compound	space group	system	theory	remark	result	measured
orthorhombic molybdenum digermanide	-	(001) in-plane biaxial strain of +1.5%	GGA-PBEsol	-	density of states within about 0.4 eV of the Fermi level 0.147 states/eV per atom; energy relative to the unstrained cell 7.339 meV/atom; mean in-plane stress, positive in tension 5.068 GPa	-
TaWCN	No. 156	-	PET-OMAD-S (machine-learned potential)	-	energy of formation -0.48 eV/atom	-
RbNaBi2F8	P2/m	-	HSE06+D3(BJ)-ATM	-	calculated band gap 5.99 eV	-
ordered ZrS₁.₅Se₀.₅	No. 156	-	PBE+D3(BJ)	-	calculated band gap 0.38 eV	-
Fe2PtNi	R-3m	-	SevenNet-0 (machine-learned potential)	-	bulk modulus 194 GPa	-
Na₂Li₄Cr₂O₇	No. 5	-	PBE+U	-	energy of formation -1.99 eV/atom	-
SnTiSe₄	No. 164	lattice fixed to that of SnGeSe₄	DFT-LDA	-	density of states within about 0.2 eV of the Fermi level 0.183 states/eV per atom	-
MgCoO₂	No. 123	-	GGA-PBEsol	-	volume 9.6 Å³/atom	-
Cs₂MnS₂	No. 72	-	r²SCAN	-	mean electron mass 0.75 m_e	-
TiTa	No. 65	(010) in-plane biaxial strain of +1%	r²SCAN	-	density of states at the Fermi level 1.711 states/eV per atom; mean Fermi velocity 3.540 10⁵ m/s; energy relative to the unstrained cell 1.985 meV/atom; mean in-plane stress, positive in tension 1.891 GPa	-
CaCu₅	No. 191	-	LAK	doubtful: it includes the strain energy of another functional's geometry	energy of formation -0.10 eV/atom	-
Ti₂Mn₆B₅	No. 166	-	GGA-PBE	-	energy of formation -0.21 eV/atom	-
HfTi4NbC6	P3m1	-	GGA-PBEsol	-	energy of formation -0.88 eV/atom	-
lead monoselenide	-	atomically thin sheet, lattice fixed to that of SnSe	RPBE	-	electron affinity 3.43 eV	-
CoNbO₂F₂	No. 15	-	r²SCAN	-	largest spin moment on one atom 2.190 μB	-
Ti₄AlN₃	No. 194	(0001) in-plane biaxial strain of +1.6%	GFN1-xTB (tight binding)	-	volume 10.4 Å³/atom	unstrained Ti4AlN3 (P63/mmc): volume 11.33 Å³/atom (diffraction)
MgCd₂SeTe₂	No. 8	+3% [010] uniaxial strain, lateral dimensions fixed	GGA-PBEsol	-	calculated smallest direct gap 0.933 eV	-
KScTi₂O₆	No. 38	-	r²SCAN	doubtful: it includes the strain energy of another functional's geometry	energy of formation -3.17 eV/atom	-
WTeMo₂O₁₂	No. 107	-	GGA-PBE	-	volume 14.0 Å³/atom	-
yttrium orthotantalate	No. 115	-	GGA-PBEsol	-	energy of formation -3.14 eV/atom	YTaO4 (M' monoclinic, P2/c): formation enthalpy -2067 kJ/mol (powder, 298 K, oxide melt solution calorimetry with literature oxide enthalpies)
Pb₃HfZr₂O₉	No. 65	-	r²SCAN	-	volume 14.3 Å³/atom	-
15R-carborundum	-	+1% biaxial strain in (0001), no Poisson relaxation	r²SCAN	-	mean distance to the nearest neighbour 1.895 Å; shortest distance from C to its first shell of neighbours 1.892 Å; longest distance from C to its first shell of neighbours 1.901 Å	-
NiCu	Pmmn	+0.75% biaxial strain in the (001) plane	GGA-PBEsol	-	density of states within about 0.2 eV of the Fermi level 0.974 states/eV per atom; mean Fermi velocity 2.322 10⁵ m/s; spin polarisation near the Fermi level -46.13 %; largest spin moment on one atom 0.311 μB; energy relative to the unstrained cell 0.924 meV/atom; mean in-plane stress, positive in tension 2.240 GPa	-
Ca₂In₂O₅	No. 46	-	GGA-PBE	-	lattice constant a 15.23 Å; lattice constant b 5.933 Å; lattice constant c 5.824 Å; density 4.920 g/cm³; mean distance to the nearest neighbour 2.145 Å	-
Mg₂Cd₄S₃Se₃	No. 156	-	GGA-PBEsol	-	volume 25.6 Å³/atom	-
ordered Si₀.₅Sn₀.₅O₂	No. 115	-	GGA-PBEsol	-	volume 10.6 Å³/atom	-
GeSiN₂O	No. 8	(100) in-plane biaxial strain of -2.25%	GGA-PBEsol	without LO-TO splitting	top optical phonon 972 cm-1	-
La₃Si₂N₃O₄	No. 119	-	GGA-PBEsol	-	hole mass (harmonic mean over directions) 1.066 m_e	-
MnFeNi₆	No. 123	-	GGA-PBE	-	lattice constant a 3.559 Å; lattice constant c 7.115 Å; density 8.531 g/cm³; mean distance to the nearest neighbour 2.500 Å	-
InGa2AlO6	R3	+1% biaxial strain in the (0001) plane	GGA-PBE	-	energy relative to the unstrained cell 2.391 meV/atom; mean in-plane stress, positive in tension 4.019 GPa	-
Sn₂Sb₂Te₅	No. 160	(0001) in-plane biaxial strain of +1%	r2SCAN+rVV10	-	lattice constant a 4.384 Å; lattice constant c 54.23 Å; density 6.177 g/cm³; mean distance to the nearest neighbour 3.024 Å; shortest distance from Te to its first shell of neighbours 2.976 Å; longest distance from Te to its first shell of neighbours 3.366 Å	-
Hf₃NbSe₈	No. 221	P = 4.5 GPa	RPBE	-	density of states within about 0.4 eV of the Fermi level 0.576 states/eV per atom	-